First-principles data

Within r2SCAN+U, monoclinic lanthanum nickel iridium oxide (La₂NiIrO₆) (P2₁/c) is found to have a maximum magnetic moment on an individual atom of 1.66 μB, a μ_0M_s of 0.09 T and a lowest energy among non-FM spin configurations, referenced to FM of -8 meV per magnetic atom. monoclinic bismuth cobalt gallium oxide (BiCo₂GaO₅) (P2₁/c) was studied in HSE06+D3, where its maximum magnetic moment on an individual atom equals 2.52 μB, its μ_0M_s equals 0.00 T and its lowest energy among non-FM spin configurations, referenced to FM equals -13 meV per magnetic atom. Within DFT (r2SCAN), tetragonal potassium osmium niobium oxide (K₃OsNb₂O₉) (P4/mmm) is found to have a maximum magnetic moment on an individual atom of 1.00 μB, a μ_0M_s of 0.00 T and a lowest energy among non-FM spin configurations, referenced to FM of -223 meV per magnetic atom. cubic Mn₃Al intermetallic (Pm-3m) was studied in DFT (r2SCAN), where its maximum magnetic moment on an individual atom equals 3.48 μB, its μ_0M_s equals 0.00 T, its absolute value of the spin polarization at EF equals 0.00 % and its lowest energy among non-FM spin configurations, referenced to FM equals -70 meV per magnetic atom. Within DFT (r2SCAN), tetragonal Mn₄Zn intermetallic (I4/m) is found to have a maximum magnetic moment on an individual atom of 3.76 μB, a μ_0M_s of 0.00 T, an absolute value of the spin polarization at EF of 0.00 % and a lowest energy among non-FM spin configurations, referenced to FM of -195.2 meV per magnetic atom. cubic copper chromium oxide (CuCrO₃) (Im-3) was studied in r2SCAN+U (remark: the magnetic order is undecided), where its maximum magnetic moment on an individual atom equals 2.03 μB, its μ_0M_s equals 0.00 T and its absolute value of the spin polarization at EF equals 0.00 %. Rh2MnSi (Fm-3m) was studied in r2SCAN+rVV10, where its maximum magnetic moment on an individual atom equals 3.81 μB, its μ_0M_s equals 1.12 T, its absolute value of the spin polarization at EF equals 88 % and its lowest energy among non-FM spin configurations, referenced to FM equals 97 meV per magnetic atom. triclinic nickel indium oxide (Ni₂In₂O₅) (P-1) was studied in r2SCAN+U (remark: the magnetic order is undecided), where its maximum magnetic moment on an individual atom equals 1.71 μB, its μ_0M_s equals 0.11 T and its lowest energy among non-FM spin configurations, referenced to FM equals -27 meV per magnetic atom. Within hybrid DFT (HSE06), orthorhombic copper iron oxide (CuFeO₂) (Pna2₁) is found to have a maximum magnetic moment on an individual atom of 3.73 μB, a μ_0M_s of 0.00 T and a lowest energy among non-FM spin configurations, referenced to FM of -219 meV per magnetic atom. As measured, CuFeO2 (delafossite, rhombohedral, R-3m) has a saturation moment per atom of 1.25 μB (powder, in a saturating field, 8 K, pulsed-field magnetization). As measured, CuFeO2 (R-3m) has an ordered moment of 4.4 μB (for Fe, by neutron diffraction). Within r2SCAN+rVV10, tetragonal iron gallium telluride (Fe₂Ga₂Te₅) (P-4) is found to have a maximum magnetic moment on an individual atom of 3.10 μB, a μ_0M_s of 0.00 T, an absolute value of the spin polarization at EF of 0.00 % and a lowest energy among non-FM spin configurations, referenced to FM of -264 meV per magnetic atom. Within DFT (r2SCAN), tetragonal zirconium titanium chromium germanide (ZrTiCr₂Ge₂) (I4mm) is found to have a maximum magnetic moment on an individual atom of 2.98 μB, a μ_0M_s of 0.00 T, an absolute value of the spin polarization at EF of 0.00 % and a lowest energy among non-FM spin configurations, referenced to FM of -396 meV per magnetic atom. Within DFT (r2SCAN), Ba2MoTcO6 (I4/mmm) (remark: the magnetic order is undecided) is found to have a maximum magnetic moment on an individual atom of 1.40 μB, a μ_0M_s of 0.09 T and an absolute value of the spin polarization at EF of 100 %. Within r2SCAN+U, orthorhombic cobalt iridium oxide (CoIrO₃) (Pmn2₁) is found to have a maximum magnetic moment on an individual atom of 2.44 μB, a μ_0M_s of 0.00 T, an absolute value of the spin polarization at EF of 0.00 % and a lowest energy among non-FM spin configurations, referenced to FM of -88 meV per magnetic atom. orthorhombic silver zinc ruthenium oxide (Ag₂ZnRuO₄) (Pmma) was studied in DFT (r2SCAN), where its maximum magnetic moment on an individual atom equals 1.11 μB, its μ_0M_s equals 0.00 T and its lowest energy among non-FM spin configurations, referenced to FM equals -22 meV per magnetic atom. hexagonal Li₂MgSb₂Te₃Ti₃ (P6₃mc) was studied in DFT (r2SCAN), where its maximum magnetic moment on an individual atom equals 1.30 μB, its μ_0M_s equals 0.00 T, its absolute value of the spin polarization at EF equals 0.00 % and its lowest energy among non-FM spin configurations, referenced to FM equals -58 meV per magnetic atom. Within r2SCAN+rVV10, FeHfZrS5 (Pc) is found to have a maximum magnetic moment on an individual atom of 3.06 μB, a μ_0M_s of 0.00 T, an absolute value of the spin polarization at EF of 0.00 % and a lowest energy among non-FM spin configurations, referenced to FM of -172 meV per magnetic atom. Within r2SCAN+rVV10, tetragonal nickel cobalt molybdenum sulfide (NiCoMoS₄) (I-4) (remark: the magnetic order is undecided) is found to have a maximum magnetic moment on an individual atom of 2.05 μB, a μ_0M_s of 0.11 T, an absolute value of the spin polarization at EF of 61 % and a lowest energy among non-FM spin configurations, referenced to FM of 1 meV per magnetic atom. trigonal copper cobalt scandium oxide (Cu₅CoSc₆O₁₃) (P3m1) was studied in r2SCAN+U (remark: the magnetic order is undecided), where its maximum magnetic moment on an individual atom equals 1.69 μB and its μ_0M_s equals 0.00 T. Li2Cr3Si3 (P63/mcm) was studied in DFT (r2SCAN), where its maximum magnetic moment on an individual atom equals 2.89 μB, its μ_0M_s equals 0.00 T, its absolute value of the spin polarization at EF equals 0.00 % and its lowest energy among non-FM spin configurations, referenced to FM equals -82.5 meV per magnetic atom. orthorhombic iron cobalt silicide (FeCoSi) (Pnma) was studied in DFT (r2SCAN), where its maximum magnetic moment on an individual atom equals 2.41 μB, its μ_0M_s equals 1.14 T, its absolute value of the spin polarization at EF equals 28 % and its lowest energy among non-FM spin configurations, referenced to FM equals 37 meV per magnetic atom. Within r2SCAN+U+rVV10, orthorhombic Cl₅Fe₃S₂ (Imm2) is found to have a maximum magnetic moment on an individual atom of 3.79 μB, a μ_0M_s of 0.00 T and a lowest energy among non-FM spin configurations, referenced to FM of -226 meV per magnetic atom. orthorhombic yttrium copper iron oxide (Y₂CuFeO₅) (Pmn2₁) was studied in r2SCAN+U, where its maximum magnetic moment on an individual atom equals 3.86 μB, its μ_0M_s equals 0.00 T and its lowest energy among non-FM spin configurations, referenced to FM equals -137 meV per magnetic atom. Within r2SCAN+U, rhombohedral molybdenum oxide (Mo₂O₃) (R-3c) is found to have a maximum magnetic moment on an individual atom of 1.70 μB, a μ_0M_s of 0.00 T and a lowest energy among non-FM spin configurations, referenced to FM of -203.3 meV per magnetic atom. Within DFT (r2SCAN), orthorhombic titanium technetium oxide (Ti₂TcO₆) (Pnnm) is found to have a maximum magnetic moment on an individual atom of 1.60 μB, a μ_0M_s of 0.00 T and a lowest energy among non-FM spin configurations, referenced to FM of -96 meV per magnetic atom. monoclinic titanium indium boride (Ti₄In₃B₂) (Pm) was studied in DFT (r2SCAN), where its maximum magnetic moment on an individual atom equals 1.08 μB. Within DFT (r2SCAN), monoclinic calcium iron tantalum nitride (Ca₂Fe₂TaN₅) (C2) is found to have a maximum magnetic moment on an individual atom of 3.16 μB, a μ_0M_s of 0.00 T and a lowest energy among non-FM spin configurations, referenced to FM of -396 meV per magnetic atom. Within r2SCAN+rVV10, orthorhombic manganese rhodium antimonide (MnRh₃Sb₄) (Pmc2₁) is found to have a maximum magnetic moment on an individual atom of 4.07 μB, a μ_0M_s of 0.00 T, an absolute value of the spin polarization at EF of 0.00 % and a lowest energy among non-FM spin configurations, referenced to FM of -29 meV per magnetic atom. orthorhombic zinc manganese sulfide (ZnMn₂S₃) (Cmc2₁) was studied in DFT (r2SCAN), where its maximum magnetic moment on an individual atom equals 4.14 μB, its μ_0M_s equals 0.00 T and its lowest energy among non-FM spin configurations, referenced to FM equals -124 meV per magnetic atom. Within DFT (r2SCAN), tetragonal Fe₄Ge₃Hf₂Nb₂Si₄ (I4/mmm) is found to have a maximum magnetic moment on an individual atom of 1.95 μB and a lowest energy among non-FM spin configurations, referenced to FM of -42 meV per magnetic atom. Within r2SCAN+U, orthorhombic magnesium cobalt selenide (Mg₂CoSe₃) (Imm2) is found to have a maximum magnetic moment on an individual atom of 2.49 μB, a μ_0M_s of 0.00 T and a lowest energy among non-FM spin configurations, referenced to FM of -105 meV per magnetic atom. trigonal AlMnO₆ScY (P31m) was studied in DFT (r2SCAN) (remark: the magnetic order is undecided), where its maximum magnetic moment on an individual atom equals 3.15 μB, its μ_0M_s equals 0.14 T and its lowest energy among non-FM spin configurations, referenced to FM equals -91 meV per magnetic atom. Within r2SCAN+rVV10, monoclinic manganese cobalt phosphide (Mn₃CoP₃) (P2₁/m) is found to have a maximum magnetic moment on an individual atom of 3.21 μB, a μ_0M_s of 0.40 T, an absolute value of the spin polarization at EF of 13 % and a lowest energy among non-FM spin configurations, referenced to FM of -44 meV per magnetic atom.